Ge4Pb3 (R-3m, #166) by PET-OMAD-S (machine-learned potential) (remark: without LO-TO splitting) → top zone-centre optical mode 238 cm-1
bromine monochloride (Cmcm, #63), +1% (100) biaxial strain by HSE06+D3 (remark: without LO-TO splitting) → top zone-centre optical mode 298 cm-1
AgPd2Sc (P4/mmm, #123) by HSE06 (remark: without LO-TO splitting) → top zone-centre optical mode 207 cm-1
Ti2RhPtGa2 (P-6m2), +2.4% biaxial strain in the (0001) plane, other dimensions held by PBEsol (remark: without LO-TO splitting) → top zone-centre optical mode 287 cm-1
AgLaMgY (P4mm, #99) by PET-MAD-S 1.6 (machine-learned potential) (remark: doubtful: it relaxed to a cell whose proportions differ from the given one's by over 8%; without LO-TO splitting) → top zone-centre optical mode 206 cm-1
NiSi2 (Fm-3m), -2.25% biaxial strain in the (110) plane by r2SCAN (remark: without LO-TO splitting) → top zone-centre optical mode 371 cm-1
Al3GaS3Se3 (R3, #146) by r2SCAN (remark: without LO-TO splitting) → top zone-centre optical mode 364 cm-1
ZrSn2O6 (P-31m) by LDA (remark: without LO-TO splitting) → top zone-centre optical mode 715 cm-1
AgC2K (P4/mmm, #123) by MACE-MPA-0 (machine-learned potential) (remark: without LO-TO splitting) → top zone-centre optical mode 1935 cm-1 [experiment: highest zone-centre phonon = 1963 cm⁻¹ (Raman)]
Pb2S3Sr (P-3m1, #164) by MACE-MPA-0 (machine-learned potential) (remark: without LO-TO splitting) → top zone-centre optical mode 273 cm-1
KS2Y (P-3m1, #164), in the KBiS2 lattice by PBEsol (remark: without LO-TO splitting) → top zone-centre optical mode 255 cm-1
AsGeLa2Pd2 (P-6m2, #187), at 1 gigapascals by PBEsol (remark: without LO-TO splitting) → top zone-centre optical mode 219 cm-1
rocksalt magnesium selenide (Fm-3m, #225), -1% [111] uniaxial strain by PBEsol (remark: without LO-TO splitting) → top zone-centre optical mode 197 cm-1
C2HfNZr2 (P-3m1, #164) by PBEsol (remark: without LO-TO splitting) → top zone-centre optical mode 643 cm-1
MgSe4Y2 (R-3m, #166) by r²SCAN+D3(BJ) (remark: without LO-TO splitting) → top zone-centre optical mode 275 cm-1
AuH5Li2 (I4mm, #107) by PBEsol (remark: without LO-TO splitting) → top zone-centre optical mode 1987 cm-1
AlCuScZn (F-43m, #216) by PBEsol (remark: without LO-TO splitting) → top zone-centre optical mode 270 cm-1
KRhS2 (P-3m1, #164) by r²SCAN+D3(BJ)-ATM (remark: without LO-TO splitting) → top zone-centre optical mode 331 cm-1
Al3Sc2 (P4/m, #83) by PBEsol (remark: without LO-TO splitting) → top zone-centre optical mode 305 cm-1
ISbTe (P3m1, #156) by rVV10 (remark: without LO-TO splitting) → top zone-centre optical mode 167 cm-1
CdFr2Te2 (Ibam, #72), in the Fr2ZnTe2 lattice by PBEsol (remark: without LO-TO splitting) → top zone-centre optical mode 164 cm-1
GeMg2Se4 (Fd-3m, #227) by SevenNet-0+D3(BJ) (machine-learned potential) (remark: without LO-TO splitting) → top zone-centre optical mode 273 cm-1
CaLi2Sr3 (P4/mmm, #123) by PBEsol (remark: without LO-TO splitting) → top zone-centre optical mode 230 cm-1
AgAl6Cu (Fm-3m, #225) by LDA (remark: without LO-TO splitting) → top zone-centre optical mode 364 cm-1